Simulation summary

formula	space group	system	expt.	method	remark	result
Cs2Rb2Te3S3	P1, No. 1	-	-	r²SCAN	-	ion-clamped dielectric constant (r²SCAN) 5.45
Ti2MoC2N	P21/m, No. 11	-	-	r²SCAN	-	V/N 10.0 Å3/atom
CsAgIn2Te4	P3121, No. 152	-	-	r2SCAN+rVV10	-	r2SCAN Boltzmann-transport lattice thermal conductivity κ_l along the best-conducting direction at room temperature 0.63 W/mK
CdV2O6	C2/m	-	-	Meep, on r2SCAN+U with the gap of HSE06	-	248 nm extinction ratio as a wire-grid polarizer 20.9 dB; wire-grid transmission for the passed polarisation at 248 nm 51 %
Ba2HgSe3	Pnma, No. 62	-	-	r2SCAN+rVV10	-	E_form -1.71 eV/atom
Tl3Ni4InO14	R-3m, No. 166	-	-	r2SCAN+U	-	net magnetic moment μ 0.00 Bohr magnetons per atom
MnAg3(1 1 2) slab	P4/nmm, No. 129	-	-	r²SCAN	-	E_vac − E_F 4.01 eV
TiTa2O6	P42/mnm, No. 136	temperature: 300	-	Boltzmann equation in r2SCAN+U	without scattering by spins	orientation-averaged phonon thermal conductivity at room temperature from r²SCAN+U Boltzmann transport calculations 8.16 W/mK; κ_lat along the lowest-conductivity axis (T = 300 K, BTE, r²SCAN+U) 6.77 W/mK; κ_lat anisotropy ratio (max/min) at room temperature from BTE calculations using r2SCAN with a Hubbard U correction 1.31
ZnPt2Te2	R-3m	-	-	r2SCAN+D4	-	theoretical density 11.52 g/cm^3; decomposition energy (negative if stable) 206 meV per atom; DOS(E_F) 0.53 per eV per atom
2H-CuScO2	P63/mmc, No. 194	-	volume = 12.79 Å³/atom (250 K, diffraction)	r2SCAN+U	-	V/N 12.8 Å3/atom
Li2UP2	P-3m1	-	-	r2SCAN+rVV10	-	computed electronic band gap 0.00 eV
Th4N4S3	Amm2, No. 38	-	-	r²SCAN	-	shear modulus 48 GPa; modulus of elasticity in tension 124 GPa
B3O3N	R32, No. 155	-	-	first-order quasi-harmonic phonons in HSE06 (with r2SCAN's k-mesh correction)	-	HSE06 volume at room temperature including vibrational effects 10.20 Å3/atom; HSE06 share of the thermal expansion from γ > 0 modes offset by γ < 0 modes at room temperature 7 %
Mg2AlTi9N12	R3m, No. 160	-	-	r²SCAN	-	shear modulus 170 GPa; modulus of elasticity in tension 417 GPa
BeZnAs2	Pca21, No. 29	-	-	HSEsol	-	E_form -0.14 eV/atom
La2Si2As2P3H	P21, No. 4	-	-	r²SCAN	-	shear modulus 42 GPa
Sr3SnS4	R3m, No. 160	-	-	r²SCAN	-	shear modulus 25 GPa; modulus of elasticity in tension 64 GPa
phenacite-type Zn2GeO4	-	wavelength: 266, thickness: 1200, diameter: 40, bias: 3, gap: HSE06, bands: semilocal	-	HSE06, with r2SCAN's spin-orbit correction	-	computed photodiode band gap 4.07 eV
Ta13Nb2(3 0 1) slab	P42/mnm, No. 136	-	-	r²SCAN	-	surface energy per unit area 2.80 J m⁻²
BaSrAlTaO6	F-43m, No. 216	temperature: 300	-	Boltzmann equation in PET-MAD, on a structure that the potential relaxed and DFT didn't	-	average κ_L at room temperature (MLIP, BTE) 7.85 W/mK; largest principal value of the lattice thermal conductivity tensor at room temperature (machine learning interatomic potential, phonon BTE) 7.85 W/mK; Boltzmann-transport lattice thermal conductivity κ_l along the poorest-conducting direction at room temperature from a machine-learned force field 7.85 W/mK; ratio of maximum to minimum directional lattice thermal conductivity at room temperature from the Boltzmann transport equation with a machine learning interatomic potential 1.00; average lattice thermal conductivity without isotope scattering at room temperature from the Boltzmann transport equation with a machine-learned interatomic potential 7.88 W/mK; average fractional linewidth Γ/ω at room temperature from the phonon BTE with an ML potential 1.56 %
SrSe2	P63/mmc	-	-	optB86b-vdW	-	theoretical density 3.88 g/cm^3; decomposition energy (negative if stable) 242 meV per atom
Sr2NbO4	I4/mmm	wavelength: 633, thickness: 10	-	PBEsol, from the optical spectrum	-	ħω_p (Drude) 3.09 eV
CdGa3SnP5	P1	(102) surface	-	r2SCAN+rVV10	may be polar	surface energy per unit area 1.07 J m⁻²
Rb3ReO5	P3121, No. 152	-	-	r2SCAN0, of the electrons alone, at long wavelengths	-	birefringence magnitude 0.006; refraction index 1.648
As4S6	Fd-3m, No. 227	-	-	DD-r2SCANH with spin-orbit coupling	-	difference between the lowest direct and fundamental band gaps (E_dir − E_g) in DD-r2SCANH 0.00 eV
Pr2SnSb4	Immm, No. 71	-	-	r2SCAN, from the optical spectrum	-	ħω_p (Drude) 4.12 eV
AgInTe2	I-42d	-	-	Meep, on r2SCAN+rVV10 with the gap of HSE06	-	248 nm extinction ratio as a wire-grid polarizer 40.4 dB; wire-grid transmission for the passed polarisation at 248 nm 41 %
Cs4TlPb2BiO6	P21, No. 4	-	-	HSE06	-	computed E_g^dir 2.40 eV; computed E_g (with SOC) 1.92 eV; theoretical density 6.18 g/cm^3; decomposition energy (negative if stable) -5 meV per atom
HfTi3N5	C2/m, No. 12	-	-	r²SCAN	-	net magnetic moment μ 0.00 Bohr magnetons per atom
Cd2AuInTe4	Pmn21, No. 31	-	-	r2SCAN+rVV10	-	net magnetic moment μ 0.00 Bohr magnetons per atom
ScAlCO	R-3m, No. 166	temperature: 300, bands: hse06, carriers: holes, doping: 19	-	AMSET without the carriers' screening of phonons (r2SCAN's bands fitted to HSE06's, with spin-orbit coupling)	-	p-type Seebeck coefficient S (10¹⁹ cm⁻³, 300 K, AMSET) 304 uV/K; peak thermoelectric power factor (PF) for holes calculated with AMSET at room temperature 13.1 μW/(cm K²); maximum p-type power factor along the best axis at room temperature from AMSET 19.6 μW/(cm K²); p-type power factor anisotropy at room temperature (AMSET, best-axis peak over worst-axis value at the same doping) 299.1; peak p-type ZT at room temperature with an assumed lattice thermal conductivity 0.37
Cs3Rb6Tl3Re12Te29Se	R3, No. 146	-	-	Boltzmann equation in r2SCAN+rVV10	-	proportion of κ_lat due to interband phonon tunnelling at room temperature (r2SCAN with vdW interactions) 63 %; highest-to-lowest directional ratio of lattice thermal conductivity κ_l at room temperature obtained by solving the BTE with r2SCAN force constants 1.03; minimum over directions of the lattice thermal conductivity κ_l at room temperature from r2SCAN Boltzmann transport 0.19 W/mK; mode-averaged phonon linewidth normalized by frequency at room temperature in r2SCAN with van der Waals corrections 5.0 %; isotropic average of the lattice thermal conductivity tensor at room temperature (Boltzmann transport, r2SCAN meta-GGA) 0.19 W/mK